Computed values

SOGGA run on cubic ReO₃, at p = 12 GPa finished: volume = 12.8 Å³ per atom [expt.: ReO3 (Pm-3m) at ambient pressure: volume 13.02 Å³/atom (diffraction)]